chalcopyrite TlCuSe$_2$ by HSEsol → average volume per atom 24.8 Å³/atom; vs experiment: volume = 24.81 Å³/atom (diffraction)
Cs$_2$Cd$_3$Te$_4$ (Ibam) by AM05 → calculated bandgap energy 1.66 eV; vs experiment: band gap = 2.45 eV (direct)